Simulation summary

When Ta2VC3 (Immm) is calculated with PBE, the electronic DOS in a window of about ±0.2 eV centered on the Fermi energy is 0.444 states/eV per atom.
We ran PBE on MnS (R-3m) (-2.25% biaxial strain in the (0001) plane, other dimensions held) and found that its total magnetic moment per atom is 0.00 μB per atom.
When AlTaS4 (Cmmm) (-2% strain applied along the [100] axis) is calculated with MACE-MPA-0 (machine-learned potential), the strain energy is 5.216 meV atom⁻¹ and the uniaxial stress (+ tensile, − compressive) is -4.123 GPa.
When BiSbTe3 (P3m1) (+4.5% strain along the [11-20] axis, no transverse cell relaxation) is calculated with rev-vdW-DF2, the strain energy is 13.90 meV atom⁻¹ and the uniaxial stress (+ tensile, − compressive) is 2.787 GPa.
When GaAlN2 (Cm) is calculated with SevenNet-0+D3(BJ) (machine-learned potential), the enthalpy of formation is -1.09 eV/atom.
We ran RPBE on alpha-cristobalite silica and found that its calculated minimum direct energy gap is 5.834 eV. Experiment gives SiO2 (P42/mnm) an optical gap of 8.75 eV (single crystal, 290 K, optical absorption threshold).
When ordered Sn0.75Ge0.25S (Cm) is calculated with LDA, the cell volume per atom is 22.6 Å³/atom.
When L12 CuPt3 (Pm-3m) (+1.2% [110]/[001] shear strain) is calculated with SevenNet-l3i5 (machine-learned potential), the strain energy is 0.600 meV atom⁻¹ and the shear component of the stress tensor is 1.081 GPa.
We ran PW91 on rock-salt BaS (Fm-3m) and found that its enthalpy of formation is -2.15 eV/atom. Experimentally, BaS (Fm-3m) has a formation enthalpy of -463.6 kJ/mol, or -2.402 eV/atom (298.15 K, solution calorimetry and equilibria).
When Rb2K2Ni3O6 (C2/m) is calculated with PBE+U, the length of lattice vector a is 9.240 angstrom, the cell parameter along the b axis is 6.271 angstrom, the unit cell dimension c is 7.924 angstrom and the conventional-cell β is 91.20 degrees.
We ran HSE06@PBE on cubic strontium hafnate and found that its calculated band-gap energy is 5.57 eV. Measurements on it find a band gap of 6.1 eV (cubic perovskite).
When Li2TaSbO6 (R3) is calculated with PBE, the reciprocal of the direction-averaged inverse hole effective mass is 2.187 mₑ, the arithmetic mean of the Voigt and Reuss shear moduli is 100.8 GPa, the Hill-averaged Young's modulus is 242.5 GPa, the single-crystal elastic constant C11 is 251.3 GPa and the single-crystal elastic constant C12 is 46.71 GPa.
When cubic zinc sulfide (+1% biaxial strain parallel to (111)) is calculated with MS2, the cell volume per atom is 19.8 Å³/atom. In the lab, unstrained ZnS (F-43m) shows a volume of 19.84 Å³/atom (diffraction).
We ran r2SCAN on TiWVC2 (R3m) and found that its electronic DOS in a window of about ±0.2 eV centered on the Fermi energy is 0.414 states/eV per atom.
We ran PBE0 on HfTi3S8 (P-4m2) (on the lattice of HfZr3S8) and found that its calculated band-gap energy is 1.63 eV.
We ran PET-OMAD-S+D3(BJ) (machine-learned potential) on In2BN3 (Cmc21) and found that its cell volume per atom is 11.1 Å³/atom.
When orthorhombic silicon diselenide (Ibam) is calculated with LDA (remark: doubtful: it relaxed to a cell whose proportions differ from the given one's by over 8%), the lowest zone-center optical phonon frequency (negative if imaginary) is 59.00 cm^-1.
When wurtzite Si0.5Ge0.5 (P63mc) (at 2 gigapascals) is calculated with r2SCAN, the length of lattice vector a is 3.873 angstrom, the unit cell dimension c is 6.405 angstrom, the density ρ is 4.019 g/cm³, the average nearest-neighbour interatomic distance is 2.378 angstrom and the ⟨d_NN⟩ (Ge site, 4-fold coordination) is 2.382 angstrom.
We ran PBE on cubic SrTiO3 (Pm-3m) (+0.8% biaxial strain in the (110) plane) and found that its calculated minimum direct energy gap is 2.158 eV. When unstrained SrTiO3 (cubic perovskite, Pm-3m) is measured, the smallest direct gap is 3.75 eV (Γ-Γ).
We ran PBE on ReO3-type tungsten trioxide (-1.2% strain applied along the [111] axis) and found that its strain energy is 1.230 meV atom⁻¹ and its uniaxial stress (+ tensile, − compressive) is -2.236 GPa.
We ran PBE on Ta5N6 (P63/mcm) (+1.6% strain applied along the [11-20] axis) and found that its strain energy is 3.699 meV atom⁻¹ and its uniaxial stress (+ tensile, − compressive) is 6.742 GPa.
We ran MACE-MPA-0 (machine-learned potential) on Y2Sc3N5 (C2/m) and found that its lowest zone-center optical phonon frequency (negative if imaginary) is 149.9 cm^-1.
We ran PET-OMat-S+D3(BJ) (machine-learned potential) on In4BAs2Sb3 (Cm) and found that its compression modulus is 54 GPa.
We ran r2SCAN on Sr3Rh2S7 (I4/mmm) and found that its electronic DOS in a window of about ±0.4 eV centered on the Fermi energy is 0.470 states/eV per atom.
When Co3NiGeSi3 (R3) (at the lattice parameters of Co3PtGeSi3) is calculated with PBE, the average nearest-neighbour interatomic distance is 2.354 angstrom and the ⟨d_NN⟩ (Ni site, 13-fold coordination) is 2.632 angstrom.
When H2PbRu2As2O10 (C2/m) is calculated with PET-OMat-S (machine-learned potential) (remark: not the ground state), the lowest zone-center optical phonon frequency (negative if imaginary) is 42.29 cm^-1.
When TiVSiGe (Pmm2) is calculated with rSCAN, the electronic DOS in a window of about ±0.2 eV centered on the Fermi energy is 0.562 states/eV per atom.
We ran r2SCAN on TaNb2W4Al (P4/mmm) (+3.6% biaxial strain in the (110) plane, other dimensions held) and found that its electronic DOS in a window of about ±0.2 eV centered on the Fermi energy is 0.847 states/eV per atom, its strain energy is 62.51 meV atom⁻¹ and its mean in-plane stress σ_∥ (positive = tensile) is 15.53 GPa.
When BaSr2Ge3O9 (P4/mmm) (+3% biaxial strain parallel to (110)) is calculated with PET-OMAD-S (machine-learned potential), the cell volume per atom is 11.9 Å³/atom.
We ran LDA on ordered MgSe0.25Te0.75 (P3m1) (-1% biaxial strain parallel to (0001)) and found that its cell volume per atom is 30.3 Å³/atom.
We ran LDA on Ba2TiSbS6 (P-3m1) and found that its density ρ is 4.555 g/cm³, its average nearest-neighbour interatomic distance is 2.629 angstrom, its length of lattice vector a is 6.645 angstrom, its unit cell dimension c is 6.069 angstrom and its ⟨d_NN⟩ (Sb site, 6-fold coordination) is 2.538 angstrom.
When Nb3MoO8 (Cmmm) (-3% biaxial strain in (100), no Poisson relaxation) is calculated with PBEsol, the total magnetic moment per atom is 0.06 μB per atom.